Within r2SCAN+D3(BJ), wurtzite copper(I) iodide [P6_3mc, #186] is found to have a calculated band gap of 1.79 eV. Experimentally, CuI (F-43m) has a band gap of 3.0 eV (approximate).
perovskite strontium cobaltite was studied in DFT (r2SCAN), where its density of states within about 0.2 eV of the Fermi level equals 0.595 states/eV per atom, its spin polarisation near the Fermi level equals -70.37 % and its largest spin moment on one atom equals 2.116 μB. In the lab, SrCoO3 (Pm-3m) shows an ordered moment of 2.5 μB (cubic perovskite, single crystal, for Co, high-pressure synthesis).
SnSi7C8 [P3m1, #156] (+2.4% biaxial strain in (0001), no Poisson relaxation) was studied in DFT-PBEsol, where its calculated smallest direct gap equals 2.505 eV.
Ag3V5P6 [I-43m, #217] was studied in DFT-PBE, where its lattice constant a equals 10.13 Å.
Cd3MgSe3Te [P3m1, #156] was studied in DFT-PBEsol, where its bulk modulus equals 47 GPa.
δ-molybdenum mononitride [P6_3mc, #186] was studied in DFT (r2SCAN) (remark: doubtful: the average over energy may be far from the value at the Fermi level itself, and can even change the other way), where its density of states within about 0.4 eV of the Fermi level equals 0.363 states/eV per atom.
Within DFT-PBE, GaAl3As4 [Pm] is found to have a calculated smallest direct gap of 1.049 eV. Experiment gives Ga0.25Al0.75As (alloy, F-43m) a smallest direct gap of 2.42 eV (300 K, Schottky barrier photoresponse).
In2GaAl3N6 [Cm, #8] ((001) plane strained biaxially by -2.4%) was studied in DFT-PBE (remark: doubtful), where its hole mass (harmonic mean over directions) equals 1.087 m_e.
Within PET-OMat-S (machine-learned potential), Mn2SeTe [P3m1, #156] (remark: not the ground state) is found to have a shear modulus (Hill average) of 11.52 GPa, a Young's modulus (Hill average) of 31.17 GPa, an elastic constant C11 of 49.96 GPa, an elastic constant C12 of 28.01 GPa, an elastic constant C13 of 26.32 GPa and an elastic constant C33 of 57.54 GPa.
Mg3Cd3Zn2S8 [C2/m, #12] was studied in vdW-DF-cx, where its calculated smallest direct gap equals 1.085 eV.
pyrite-type magnesium ditelluride (+3% biaxial strain in (111), no Poisson relaxation) was studied in DFT-PBEsol, where its mean distance to the nearest neighbour equals 2.850 Å, its shortest distance from Mg to its first shell of neighbours equals 2.981 Å and its longest distance from Mg to its first shell of neighbours equals 3.010 Å.
Nb5C2N3 [Immm, #71] was studied in DFT-PBE, where its formation energy equals -0.87 eV/atom.
Within DFT (r2SCAN), monoclinic hafnium oxide [P2_1/c, #14] is found to have a bulk modulus of 206 GPa. Measurements on it find a bulk modulus of 195 GPa (X-ray diffraction under pressure).
Within rSCAN, Nb2Ti6Si7Ge [Pmmm, #47] (P = 6 GPa) is found to have a density of states within about 0.4 eV of the Fermi level of 0.535 states/eV per atom.
Within DFT-PBEsol, Cs2Tl2BrCl5 [I4mm] is found to have a volume of 34.6 Å³/atom.
YGaPb [P-62m, #189] was studied in AM05, where its calculated band gap equals 0.00 eV.
Within DFT (LDA), GeBi2Sb2Se7 [P3m1, #156] (remark: doubtful: it includes the strain energy of another functional's geometry) is found to have a formation energy of -0.28 eV/atom.
Within DFT-PBE, a 2D form of Ge2SSe (biaxial in-plane strain ε = +1.5%) is found to have an ionization potential of 4.89 eV.
Within PET-OMat-S (machine-learned potential), Ag2In [Amm2, #38] is found to have a volume of 19.8 Å³/atom.
Within revPBE, zinc-blende cadmium telluride is found to have a hole mass (harmonic mean over directions) of 0.165 m_e. Measurements on it find a hole mass of 0.72 mₑ (of the heavy hole).
AlGaP2 [P3m1, #156] ((0001) plane strained biaxially by -1%) was studied in PBE+D4, where its electron effective mass equals 0.29 m_e.
Within DFT (r2SCAN), ScAg2 [P6/mmm] (at 3 GPa) is found to have a density of states within about 0.2 eV of the Fermi level of 0.844 states/eV per atom and a mean Fermi velocity of 4.309 10⁵ m/s.
MgZnHf2O6 [R3] was studied in DFT (r2SCAN), where its volume equals 11.5 Å³/atom.
β-silicon nitride [P6_3/m, #176] was studied in DFT (r2SCAN), where its calculated smallest direct gap equals 5.191 eV. As measured, Si3N4 (c (cubic), Fd-3m) has a band gap of 4.8 eV.